{"compound": "Al4PAs3", "space_group": "Amm2", "method": "DFT (PBEsol)", "cell volume per atom [Å^3/atom]": 22}
{"compound": "1T-TaTe2", "space_group": "P-3m1", "method": "r2SCAN+D3(BJ)", "cell volume per atom [Å^3/atom]": 27, "experimental value": "TaTe2 (C2/m): volume 26.32 Å³/atom (diffraction)"}
{"compound": "Li2LaBiSe2S2", "space_group": "P2/m", "method": "DFT-LDA", "cell volume per atom [Å^3/atom]": 22}
{"compound": "In4N3Sb", "space_group": "Pm", "method": "HSE06 hybrid DFT", "cell volume per atom [Å^3/atom]": 19}
{"compound": "BeAg2SiTe4", "space_group": "I-4", "method": "r2SCAN meta-GGA", "cell volume per atom [Å^3/atom]": 28}
{"compound": "LaAgSeTe", "space_group": "R-3m", "method": "DFT (PBEsol)", "cell volume per atom [Å^3/atom]": 28}
{"compound": "Ni2PdO4", "space_group": "Cmmm", "method": "HSE06 hybrid DFT", "cell volume per atom [Å^3/atom]": 11}
{"compound": "Re2N", "space_group": "P6_3/mmc", "method": "DFT (PBEsol)", "cell volume per atom [Å^3/atom]": 11}
{"compound": "Na3LiTe2", "space_group": "P-4m2", "method": "HSE06 hybrid DFT", "cell volume per atom [Å^3/atom]": 30}
{"compound": "Rb2Li2TeSe", "space_group": "Imma", "system": "+2% [001] uniaxial strain", "method": "PET-OMat-S (machine-learned potential)", "cell volume per atom [Å^3/atom]": 31}
{"compound": "TaMoW2", "space_group": "Fm-3m", "method": "rSCAN", "cell volume per atom [Å^3/atom]": 16}
{"compound": "Pb2Sn2S3Se", "space_group": "R-3m", "method": "PET-OMAD-S (machine-learned potential)", "cell volume per atom [Å^3/atom]": 25}
{"compound": "Ni2Si", "space_group": "P-62m", "method": "r2SCAN meta-GGA", "cell volume per atom [Å^3/atom]": 11, "experimental value": "Ni2Si (P63/mmc): volume 10.51 Å³/atom (diffraction)"}
{"compound": "MoCo4Al3", "space_group": "P4/mmm", "method": "HSE06 hybrid DFT", "cell volume per atom [Å^3/atom]": 12}
{"compound": "MgCdSe2", "space_group": "R3m", "method": "r2SCAN meta-GGA", "cell volume per atom [Å^3/atom]": 28}
{"compound": "Ta2MoSi", "space_group": "Ama2", "method": "HSEsol", "cell volume per atom [Å^3/atom]": 15}
{"compound": "CdZn3S4", "space_group": "R3m", "method": "OFR2", "cell volume per atom [Å^3/atom]": 21}
{"compound": "YAuSi", "space_group": "P-62m", "method": "DFT (PBEsol)", "cell volume per atom [Å^3/atom]": 19, "experimental value": "YAuSi (P63mc): volume 20.03 Å³/atom (diffraction)"}
{"compound": "InGa2B2As5", "space_group": "R3m", "system": "at 1.5 GPa", "method": "DFT (PBEsol)", "cell volume per atom [Å^3/atom]": 20}
{"compound": "HfNb3PtIn", "space_group": "P1", "method": "r2SCAN meta-GGA", "cell volume per atom [Å^3/atom]": 18}
{"compound": "ZrSnNi4", "space_group": "F-43m", "system": "at a pressure of 2.5 GPa", "method": "vdW-DF2", "cell volume per atom [Å^3/atom]": 15}
{"compound": "Mg2Zr2Li", "space_group": "I4/mmm", "method": "PET-OMat-S (machine-learned potential)", "remark": "doubtful: it relaxed to a cell whose proportions differ from the given one's by over 8%", "cell volume per atom [Å^3/atom]": 21}
{"compound": "HgCd4Se5", "space_group": "R3m", "method": "r2SCAN meta-GGA", "cell volume per atom [Å^3/atom]": 29}
{"compound": "GaAl2P3", "space_group": "I-4m2", "system": "-1.2% uniaxial strain along [001]", "method": "MACE-MPA-0+D3(BJ) (machine-learned potential)", "cell volume per atom [Å^3/atom]": 20}